DFT results

Ga2AlN3 [P3m1] by Slack's formula on r2SCAN's elastic constants → κ_lat at 300 K from Slack's equation 10.9 W/m·K
Ni5O8 [P2/m] by Slack's formula on r2SCAN+U's elastic constants → κ_lat at 300 K from Slack's equation 4.7 W/m·K
Cs2PbGe [P-42c] by Slack's formula on r2SCAN's elastic constants → κ_lat at 300 K from Slack's equation 0.1 W/m·K
CsTiNbO5 [Pnma] by Slack's formula on r2SCAN+D3's elastic constants → κ_lat at 300 K from Slack's equation 2.2 W/m·K
wurtzite silicon carbide by Slack's formula on r2SCAN's elastic constants → κ_lat at 300 K from Slack's equation 246.2 W/m·K [measured: SiC (α, P63mc): thermal conductivity 490 W/(m K) (300 K)]
MgBeTe2 [I-42d] by Slack's formula on r2SCAN+rVV10's elastic constants → κ_lat at 300 K from Slack's equation 2.9 W/m·K
MgNiO2 [P4/mmm] by Slack's formula on r2SCAN+U's elastic constants → κ_lat at 300 K from Slack's equation 58.5 W/m·K
Li2Si2O5 [Imm2] by Slack's formula on r2SCAN's elastic constants → κ_lat at 300 K from Slack's equation 5.3 W/m·K
aluminum monosulfide [P2/m] by Slack's formula on r2SCAN's elastic constants → κ_lat at 300 K from Slack's equation 0.5 W/m·K
Ba3LaAlGeO8 [Pc] by Slack's formula on r2SCAN's elastic constants → κ_lat at 300 K from Slack's equation 2.8 W/m·K
K3V5O14 [P-1] by Slack's formula on r2SCAN+rVV10's elastic constants → κ_lat at 300 K from Slack's equation 0.2 W/m·K
Be5PtTe6 [P4_2/mmc] by Slack's formula on r2SCAN's elastic constants → κ_lat at 300 K from Slack's equation 2.0 W/m·K
BePt4S5 [I-4m2] by Slack's formula on r2SCAN's elastic constants → κ_lat at 300 K from Slack's equation 1.8 W/m·K
K4Cu3O2(BO3) [P2_1/m] by Slack's formula on r2SCAN+U's elastic constants → κ_lat at 300 K from Slack's equation 0.2 W/m·K
ordered K0.5Na0.5NiO2 [P1] by Slack's formula on r2SCAN+U's elastic constants → κ_lat at 300 K from Slack's equation 0.5 W/m·K
Mg2FeGaAl2O8 [Imm2] by Slack's formula on r2SCAN+U's elastic constants → κ_lat at 300 K from Slack's equation 16.0 W/m·K
ordered Ga0.25Al0.75As [P-43m] by Slack's formula on r2SCAN's elastic constants → κ_lat at 300 K from Slack's equation 11.0 W/m·K
2H-cuprous aluminate [P6_3/mmc] by Slack's formula on r2SCAN's elastic constants → κ_lat at 300 K from Slack's equation 13.4 W/m·K [measured: CuAlO2 (delafossite, R-3m): thermal conductivity 3.5 W/(m K) (298 K, bulk material)]
PaTa2B3O12 [C2/c] by Slack's formula on r2SCAN's elastic constants → κ_lat at 300 K from Slack's equation 7.9 W/m·K
Mg3Zn3Mn2Mo7ON14 [P3m1] by Slack's formula on r2SCAN's elastic constants → κ_lat at 300 K from Slack's equation 11.8 W/m·K
Rb4Cu2HgO4 [C2/m] by Slack's formula on r2SCAN+U's elastic constants → κ_lat at 300 K from Slack's equation 0.4 W/m·K
titania [C2/m] by Slack's formula on r2SCAN's elastic constants → κ_lat at 300 K from Slack's equation 1.9 W/m·K [measured: TiO2 (phase not stated): thermal conductivity 8.8 W/(m K)]
CeHfSbO6 [P312] by Slack's formula on r2SCAN's elastic constants → κ_lat at 300 K from Slack's equation 6.0 W/m·K
NdLuSc2O6 [Pmc21] by Slack's formula on r2SCAN's elastic constants → κ_lat at 300 K from Slack's equation 7.3 W/m·K
LiBaN [Pnma] by Slack's formula on r2SCAN+rVV10's elastic constants → κ_lat at 300 K from Slack's equation 0.2 W/m·K
ordered Ga0.2Al0.8N [R3m] by Slack's formula on r2SCAN's elastic constants → κ_lat at 300 K from Slack's equation 34.8 W/m·K
ZrW2N4 [Cc] by Slack's formula on r2SCAN's elastic constants → κ_lat at 300 K from Slack's equation 13.3 W/m·K
GaGe2Si4As [R3m] by Slack's formula on r2SCAN's elastic constants → κ_lat at 300 K from Slack's equation 22.1 W/m·K
zircon-type yttrium orthophosphate by Slack's formula on r2SCAN's elastic constants → κ_lat at 300 K from Slack's equation 7.0 W/m·K [measured: thermal conductivity 12.02 W/(m K) (polycrystal, 98% dense, 293 K, from thermal diffusivity and specific heat)]
Pt6AsS11 [P2/m] by Slack's formula on r2SCAN's elastic constants → κ_lat at 300 K from Slack's equation 0.9 W/m·K